| Formula | Space group | System | measured | Theory | Remark | Result |
|---|---|---|---|---|---|---|
| hcp Au | P63/mmc | - | a = 2.9, c = 4.88 Å (diffraction); Au (Fm-3m): density 19.32 g/cm³ (cast) | PBE | - | ρ_calc 17.93 g/cm3; lattice parameter a 2.943 Å; lattice parameter c 4.863 Å |
| orthorhombic Ba₃HfZr₂O₉ | No. 65 | +3% isotropic strain within the (001) plane | - | PBE | doubtful | orientationally averaged effective hole mass (harmonic average) 1.215 m_e |
| WMoS₂Se₂ | - | 2D sheet | - | PBEsol | - | computed band-gap energy 1.61 eV |
| orthorhombic TaNbCN | No. 25 | +2.4% isotropic strain within the (010) plane | - | PBE | without LO-TO splitting | highest Γ-point phonon frequency 587 cm^-1 |
| cubic VFeSb | - | - | - | PBEsol | - | computed Eg (direct) 0.967 eV |
| beta-Si3N4 | P63/m | +1.6% biaxial strain in the (11-20) plane, other dimensions held | - | GFN1-xTB (tight binding) | - | E_strain 8.106 meV atom⁻¹; avg. in-plane stress (+ = tension) 6.918 GPa |
| tetragonal Ca₂TiMnO₆ | No. 123 | - | - | PBEsol | not the ground state | lattice parameter a 3.788 Å; lattice parameter c 7.523 Å; ρ_calc 4.291 g/cm3; mean NN distance 2.021 Å |
| Cr2MnP3 | P-3m1 | - | - | SevenNet-0 (machine-learned potential) | doubtful: it relaxed to a cell whose proportions differ from the given one's by over 8% | E_form -0.57 eV atom⁻¹ |
| tetragonal KCuVN₂ | No. 115 | - | - | PBEsol | - | lattice parameter a 3.491 Å; lattice parameter c 6.144 Å; ρ_calc 4.028 g/cm3; mean NN distance 2.133 Å; distance from vanadium to the closest atom in its first coordination shell 1.975 Å; maximum first-shell bond length around vanadium 1.975 Å |
| tetragonal Mg₂MnZnO₄ | No. 99 | - | - | PBEsol | not the ground state | softest optical mode frequency at q = 0 (negative if unstable) 113.6 cm^-1 |
| cubic La₂Zr₂O₇ | No. 227 | +4.5% axial strain in the [001] direction | unstrained La2Zr2O7 (Fd-3m): density 5940 kg/m³, or 5.94 g/cm³ | r²SCAN | - | ρ_calc 5.898 g/cm3; mean NN distance 2.179 Å; distance from oxygen to the closest atom in its first coordination shell 2.098 Å; maximum first-shell bond length around oxygen 2.358 Å; strain averaged over the two transverse directions -1.212 % |
| rhombohedral Li₄SbNi₃O₈ | No. 166 | - | - | PBE+U | - | computed E_CBM − E_VBM over the mesh k-points only (may exceed the true Eg, taken as 0 if below 0.1 eV) 0.00 eV |